hexagonal Mn3Ir (space group P6_3/mmc, #194) by GGA-PBEsol => N(E) within ~0.2 eV of EF 1.055 states/eV per atom
Au by WC => volume 17 Å³/atom [experiment: volume = 16.88 Å³/atom (293 K, diffraction)]
triclinic In3Al4P5As2 (space group P1, #1), Sb_{As} (next to 1 Al and 3 In), 1 in 4 by GGA-PBE => lattice parameter a 4.082 Å, b-axis lattice constant 7.091 Å, c-axis lattice parameter 12.25 Å, mean dopant-site bond length (CN = 4) 2.716 Å, atomic volume change ΔΩ/Ω0 1.566 %
trigonal BaSi2 (space group P-3m1) by RPBE => N(E) within ~0.2 eV of EF 0.339 states/eV per atom, ⟨vF⟩ 5.541 10⁵ m/s
ScBi2FeO6 (space group R3) by r²SCAN+rVV10 (remark: not the ground state) => net magnetic moment μ 0.5 μ_B/atom
monoclinic ordered Ta0.5Nb0.5Al3(0 1 0) surface (space group C2/m, #12), 5.7 Å film by GGA-PBEsol => work function φ 4.4 eV
WMo2VS6O2 (space group Cm) by PBE+D3(BJ) => theoretical density 5.587 g/cm³, mean NN distance 2.203 Å, lattice parameter a 24.32 Å, b-axis lattice constant 3.056 Å, c-axis lattice parameter 5.293 Å, lattice parameter β (conventional cell) 100.4 degrees
trigonal InGaAlAs3(11-20) surface (space group P3m1, #156), 4.1 Å film by HSE => electron affinity 3.4 eV
cubic SnTe, neutral Li_{i}, 32-atom cell by r²SCAN => computed energy gap between occupied and unoccupied states 0.000 eV
rhombohedral Pb8Se3STe4 (space group R-3m, #166) by PW91 (remark: doubtful: it includes the strain energy of another functional's geometry) => formation energy from the elements -0.5 eV atom⁻¹
trigonal Hf2TaS5Se (space group P3m1, #156), neutral Ta_{Hf} (site 2 of 2), 36-atom cell by PBE+D3(BJ) => average nearest-neighbor outward relaxation at the defect site -0.043 Å, max. displacement of host atoms 0.050 Å
trigonal In2AlGaTe4 (space group P3m1, #156) by PET-OMat-S+D3(BJ) (machine-learned potential) => bulk modulus 27 GPa
orthorhombic TiPtSi2(1 0 0) surface (space group Pmn2_1, #31), 8.0 Å film by RPBE (remark: doubtful: it includes the strain energy of another functional's geometry) => surface energy 0.8 J/m^2
BiAlO3 (space group C2/m) by PET-MAD-S 1.6+D3(BJ) (machine-learned potential) => volume 13 Å³/atom
monoclinic MgSbF5 (space group P2_1/c, #14), Ag_{Mg}, 1 in 4 by GGA-PBE => net spin magnetic moment per cell 1 μ_B, maximum atom-resolved spin moment 0.525 μ_B
monoclinic Hg2ZnSSe2(0 1 0) surface (space group Cm, #8), 4.2 Å film by GGA-PBE => ionisation energy 5.6 eV